First-principles data

Calculations on ordered GaP0.25As0.5Sb0.25 (space group P-42m) with r²SCAN yield a volume per atom of 23.5 Å^3/atom.
Calculations on 2H-WS2 (+1% biaxial strain in the (0001) plane) with vdW-DF3-opt1 yield a volume per atom of 18.1 Å^3/atom. As measured, unstrained WS2 (P63/mmc) has a volume of 17.68 Å³/atom (diffraction).
Calculations on Al2B3N5 (space group Imm2) (+2% biaxial strain in the (001) plane) with r²SCAN yield a volume per atom of 7.8 Å^3/atom.
Calculations on MgCd2O3 (space group P-3m1) (-0.75% biaxial strain in the (0001) plane) with N12 yield a volume per atom of 11.6 Å^3/atom.
With LDA, we obtain for GaAl2N3 (space group I-4m2) (at 1.5 GPa) a volume per atom of 10.6 Å^3/atom.
Calculations on TaWCSe2 (space group P3m1) with r2SCAN+rVV10 yield a volume per atom of 16.9 Å^3/atom.
Calculations on VRh (space group P2/m) (+2% biaxial strain in the (001) plane) with PBEsol yield a volume per atom of 13.5 Å^3/atom. In experiments on unstrained VRh (P4/mmm), the volume is 13.58 Å³/atom (diffraction).
Calculations on Ag2HgPbTe4 (space group I-42m) with HSE06 yield a volume per atom of 34.8 Å^3/atom.
With PBEsol, we obtain for Ta3HfC4 (space group Pmmm) a volume per atom of 11.2 Å^3/atom.
With HSE06, we obtain for In2CuO4 (space group P4/ncc) (remark: not the ground state) a volume per atom of 12.0 Å^3/atom. Measurements on In2CuO4 (I4/mmm) find a volume of 13.51 Å³/atom (diffraction).
With LAK, we obtain for YBiO3 (space group R3c) a volume per atom of 16.5 Å^3/atom.
Calculations on ordered Sc0.2Al0.4Ga0.4N (space group R3m) with r²SCAN yield a volume per atom of 11.6 Å^3/atom.
With MACE-MPA-0 (machine-learned potential), we obtain for MnZn2CoSe4 (space group P-42m) (+1.5% uniaxial strain along [001]) (remark: doubtful: it relaxed to a cell whose proportions differ from the given one's by over 8%) a volume per atom of 23.3 Å^3/atom.
Calculations on TaV3Mo4 (space group Pmmm) with PET-OMat-S (machine-learned potential) yield a volume per atom of 15.1 Å^3/atom.
With r2SCANh, we obtain for LiFeF4 (space group Cmmm) (+1.6% uniaxial strain along [100]) a volume per atom of 10.8 Å^3/atom.
Calculations on ZrPtGe2 (space group P4/nmm) with r²SCAN yield a volume per atom of 17.4 Å^3/atom.
With r²SCAN, we obtain for ZrRuGa (space group P-62m) a volume per atom of 16.5 Å^3/atom.
Calculations on InHfF5 (space group Imm2) with r²SCAN yield a volume per atom of 21.3 Å^3/atom.
Calculations on CaRhSiN (space group P4/nmm) with PET-OMAD-S (machine-learned potential) yield a volume per atom of 15.3 Å^3/atom.
Calculations on Sr2AuCu (space group R3m) with vdW-DF-cx yield a volume per atom of 31.5 Å^3/atom.
Calculations on Mn2B (space group I4/mcm) with MACE-MPA-0 (machine-learned potential) yield a volume per atom of 8.9 Å^3/atom. As measured, it has a volume of 9.29 Å³/atom (diffraction).
With rigid-ion Morse (force field), we obtain for Mg2GeO4 (space group Cmc21) a volume per atom of 9.6 Å^3/atom. In the lab, Mg2GeO4 (Fd-3m) shows a volume of 10.01 Å³/atom (diffraction).
With PBEsol, we obtain for Sr2CdO3 (space group I4/mmm) a volume per atom of 15.6 Å^3/atom.
Calculations on Mg2BeS3 (space group Cc) with PET-OMat-S (machine-learned potential) yield a volume per atom of 19.8 Å^3/atom.
Calculations on Ba3Bi2 (space group P-3m1) with PBEsol yield a volume per atom of 44.7 Å^3/atom.
With PET-OMat-S (machine-learned potential), we obtain for Hf2TlN (space group P63/mmc) a volume per atom of 17.2 Å^3/atom.
With HSE12s, we obtain for Nb2W3Co4 (space group P-3m1) a volume per atom of 14.7 Å^3/atom.
With r²SCAN, we obtain for Cd6S5Se (space group C222) a volume per atom of 25.9 Å^3/atom.
With PBEsol, we obtain for ZrPtNiCu (space group Pmmm) a volume per atom of 14.3 Å^3/atom.
With SevenNet-l3i5 (machine-learned potential), we obtain for Ag2CdSiTe4 (space group I-42m) a volume per atom of 32.5 Å^3/atom.
With PBEsol, we obtain for tetragonal LaVO4 (at 1.5 GPa) a volume per atom of 14.7 Å^3/atom. When LaVO4 (P21/c) at ambient pressure is measured, the volume is 13.90 Å³/atom (293 K, diffraction).
Calculations on Ti3Mo2WGe2Si (space group Amm2) with HSE06 yield a volume per atom of 15.3 Å^3/atom.